{"compound": "triclinic C11H12OS2", "space_group": "P-1", "method": "r2SCAN+rVV10", "ΔHf [eV per atom]": -0.09}
{"compound": "tetragonal Dy1 Ir2 Si2", "space_group": "I4/mmm", "method": "DFT-r2SCAN", "ΔHf [eV per atom]": -1.19}
{"compound": "orthorhombic Hf1 Mn1 Ta1", "space_group": "Imma", "method": "DFT-r2SCAN", "ΔHf [eV per atom]": -0.06}
{"compound": "tetragonal Cs5 O2 Pt1 Se1", "space_group": "P4/mmm", "method": "r2SCAN+rVV10", "ΔHf [eV per atom]": -1.18}
{"compound": "tetragonal Cr1 Ga1 O6 Ru1", "space_group": "P42nm", "method": "r2SCAN+U", "ΔHf [eV per atom]": -1.72}
{"compound": "orthorhombic Fe14 Ir1 Zn1", "space_group": "Cmmm", "method": "DFT-r2SCAN", "ΔHf [eV per atom]": -0.04}
{"compound": "tetragonal Al1 As1 Ni1 Pd4", "space_group": "P4/mmm", "method": "DFT-r2SCAN", "ΔHf [eV per atom]": -0.52}
{"compound": "Ba2BiSb2", "space_group": "P4/mbm", "method": "r2SCAN+rVV10", "ΔHf [eV per atom]": -0.97}
{"compound": "tetragonal Fe1 Mn1 Zn1", "space_group": "I4mm", "method": "DFT-r2SCAN", "ΔHf [eV per atom]": 0.01}
{"compound": "monoclinic Ag1 Cu2 K1 Te2", "space_group": "C2/m", "method": "r2SCAN+rVV10", "ΔHf [eV per atom]": -0.40}
{"compound": "tetragonal Al3 Pd12 Zn1", "space_group": "P4/mmm", "method": "DFT-r2SCAN", "ΔHf [eV per atom]": -0.53}
{"compound": "C12H16N2O2S", "space_group": "P-1", "method": "r2SCAN+rVV10", "ΔHf [eV per atom]": -0.15}
{"compound": "rhombohedral Ir3 Pu2 Si1", "space_group": "R-3m", "method": "DFT-r2SCAN", "ΔHf [eV per atom]": -0.89}
{"compound": "monoclinic C15H15IN2O4", "space_group": "Cc", "method": "r2SCAN+rVV10", "ΔHf [eV per atom]": -0.21}
{"compound": "triclinic Ca1 Cl8 Pb1 Sn2", "space_group": "P-1", "method": "r2SCAN+rVV10", "ΔHf [eV per atom]": -1.63}
{"compound": "trigonal Fr3 O8 Rb1 Te2", "space_group": "P-3m1", "method": "DFT-r2SCAN", "ΔHf [eV per atom]": -1.50}
{"compound": "orthorhombic K1 Se6 U2", "space_group": "Immm", "method": "r2SCAN+rVV10", "ΔHf [eV per atom]": -1.36}
{"compound": "orthorhombic As1 Hf1 Ta1", "space_group": "Pnma", "method": "DFT-r2SCAN", "ΔHf [eV per atom]": -0.80}
{"compound": "monoclinic Ge2 Mn1 Sr1", "space_group": "P21/m", "method": "DFT-r2SCAN", "ΔHf [eV per atom]": -0.46}
{"compound": "orthorhombic Cd1 Cl6 Pb2", "space_group": "Pnnm", "method": "r2SCAN+rVV10", "ΔHf [eV per atom]": -1.39}
{"compound": "orthorhombic Co5 La1", "space_group": "Cmmm", "method": "DFT-r2SCAN", "ΔHf [eV per atom]": 0.04}
{"compound": "cubic Bi4 Cu3 La3", "space_group": "I-43d", "method": "r2SCAN+rVV10", "ΔHf [eV per atom]": -0.78}
{"compound": "monoclinic C2 Cd1 Na1 O6", "space_group": "C2/c", "method": "DFT-r2SCAN", "ΔHf [eV per atom]": -1.45}
{"compound": "orthorhombic Ba2 Ce1 S4", "space_group": "Pbam", "method": "r2SCAN+rVV10", "ΔHf [eV per atom]": -2.31}
{"compound": "cubic Au1 Cu1 Pd1 Zn1", "space_group": "F-43m", "method": "DFT-r2SCAN", "ΔHf [eV per atom]": -0.29}
{"compound": "Cr3Ga", "space_group": "Pm-3n", "method": "DFT-r2SCAN", "ΔHf [eV per atom]": -0.01, "lab value": "formation enthalpy = -47.2 kJ/mol (powder, 298 K, direct synthesis calorimetry)"}
{"compound": "cubic Al1 Fe2 Hf1", "space_group": "Fm-3m", "method": "DFT-r2SCAN", "ΔHf [eV per atom]": -0.17}
{"compound": "Ag3VSe4", "space_group": "Pmn21", "method": "r2SCAN+rVV10", "ΔHf [eV per atom]": -0.34}
{"compound": "tetragonal Al1 Co8", "space_group": "I4/mmm", "method": "DFT-r2SCAN", "ΔHf [eV per atom]": -0.07}
{"compound": "Ta8NbW2", "space_group": "C2/m", "method": "DFT-r2SCAN", "ΔHf [eV per atom]": -0.04}
{"compound": "monoclinic C18H14O", "space_group": "P21", "method": "r2SCAN+rVV10", "ΔHf [eV per atom]": 0.07}
{"compound": "tetragonal In1 Zn12", "space_group": "I4/mmm", "method": "DFT-r2SCAN", "ΔHf [eV per atom]": 0.07}